Benchmark for BaIBr (Pnma)

Band gap: calculated: PBEsol 3.30 eV; an optimally tuned hybrid with spin-orbit coupling 5.41 eV; DD-r2SCANH 5.55 eV; rev-vdW-DF2 3.44 eV; optB88-vdW 3.49 eV; TASK 5.22 eV; mTASK 5.84 eV; r2SCAN 3.98 eV; PBE 3.55 eV; MS0 4.19 eV; r2SCANh 4.57 eV; LDA 3.34 eV; WC 3.41 eV; HSE06 4.44 eV | measured: 5.35 eV (optical gap, exciton peak in VUV luminescence excitation spectrum); 5.58 eV (measured exciton peak); 5.3 eV (optical gap, 78 K)
Static dielectric constant: calculated: r2SCAN 9.371; PBEsol 9.637; r2SCAN+rVV10 8.7; r2SCAN+D3(BJ) 8.873 | measured: 9.93 (orthorhombic, capacitance measurement)